DFT results

crystal  symmetry  system  method  remark  result  lab value
Al8CO4N4  P1  -  HSE06 hybrid DFT  -  calculated energy band gap 4.67 eV  -
Sr2IrTaO6  I4/m  Na_Sr center  a hydrogen-like model (on r2SCAN's band mass)  a hydrogen-like estimate  deepest defect level measured from the nearest band edge 0.07 eV; dopant acceptor ionisation energy from the valence-band edge 0.07 eV  -
Y4GaTe3  P2/c  -  r2SCAN meta-GGA  -  average volume per atom 28.9 Å3/atom  -
HfGe  Cmcm  -  r2SCAN meta-GGA  -  heat of formation -0.67 eV/atom  -
HfTaCuGeSi2S  P4/nmm  -  r2SCAN meta-GGA  -  density 8.96 g cm⁻³; formation energy ΔE_cp relative to the most competing phases 45 meV/atom; cohesive energy per atom 5.59 eV/atom; electronic DOS g(E_F) 0.16 per eV per atom  -
ordered RhIn0.5Al0.5  Fm-3m  (110) face  RPBE  on (110), C nearest to Rh, O to Al, at a higher saddle than the lowest, with the bond at 1.22 Å  E_TS for CO2 dissociation in RPBE 0.61 eV  -
BaScHf3Ta2Sb3S18  P321  (0001) surface  r2SCAN meta-GGA  may be polar  surface energy σ 0.23 J m-2  -
BeGaAlO4  R-3  -  r2SCAN meta-GGA  -  compression modulus 167 GPa  -
Cs2Sn2O3  R-3m  -  r2SCAN meta-GGA  -  average volume per atom 26.3 Å3/atom  Cs2Sn2O3 (Pnma): volume 26.63 Å³/atom (diffraction)
Cu12SnSi5O18  P1  -  B3LYP  -  total magnetic moment per atom 0.00 Bohr magnetons per atom  -
CsZr14Ga4Sn2Si8  Immm  -  r2SCAN meta-GGA  -  total magnetic moment per atom 0.00 Bohr magnetons per atom  -
WIrAl  F-43m  -  r2SCAN meta-GGA  -  average volume per atom 17.2 Å3/atom  -
Cs2HfTe3  Cmcm  (110) face  r2SCAN+rVV10  perhaps lowered by a distortion  surface energy σ 0.27 J m-2  -
NaSn2Sb2  R-3m  -  a learned potential, on slabs that it relaxed and DFT didn't  -  mean surface energy γ of the equilibrium morphology (slabs relaxed by ML force field, not by DFT) 0.50 J m-2; Wulff area fraction of the main facet family from slabs relaxed with a machine-learning potential but not with DFT 53 %; Wulff shape flatness (MLIP-relaxed slabs, no DFT relaxation) 1.03; elongation of the Wulff construction from slabs optimized with a machine learning interatomic potential but not with DFT 1; sphericity of the equilibrium crystal shape from slabs relaxed with a machine-learning potential rather than DFT 0.95  -
La3GaHf5Se3S10  C2/m  -  r2SCAN meta-GGA  -  heat of formation -1.89 eV/atom  -
GdAg11AlAs3Se16  Pm  -  HSE06 hybrid DFT  -  calculated smallest direct gap 0.83 eV  -